Calculated properties

DFT (PBE) predicts that orthorhombic Ti4CN3 [Cmmm] (+1.2% strain applied along the [001] axis) has a lattice parameter along the a axis of 6.020 angstrom, a unit cell dimension b of 8.530 angstrom, a lattice parameter c of 3.053 angstrom, a mass density of 5.201 g/cm^3, a mean NN distance of 2.128 angstrom and a smallest first-neighbour distance of nitrogen of 2.132 angstrom.

DFT (PBE) predicts that trigonal TiWCN [P3] has a lattice parameter along the a axis of 5.153 angstrom, a lattice parameter c of 5.711 angstrom, a mass density of 9.775 g/cm^3, a mean NN distance of 2.043 angstrom, a smallest first-neighbour distance of titanium of 2.138 angstrom and a maximum first-shell Ti–neighbour separation r_max of 2.175 angstrom.

DFT (PBEsol) gives tetragonal TaTiC2 [P4/mmm] a lattice parameter along the a axis of 3.101 angstrom, a lattice parameter c of 4.360 angstrom, a mass density of 10.01 g/cm^3, a mean NN distance of 2.180 angstrom, a smallest first-neighbour distance of titanium of 2.180 angstrom and a maximum first-shell Ti–neighbour separation r_max of 2.193 angstrom.

DFT (PBE) gives orthorhombic HoNiGa4 [Cmcm] a lattice parameter along the a axis of 4.100 angstrom, a unit cell dimension b of 15.24 angstrom and a lattice parameter c of 6.583 angstrom. In experiments on it, a = 4.053, b = 15.16, c = 6.545 Å (diffraction, on the paper's own axes).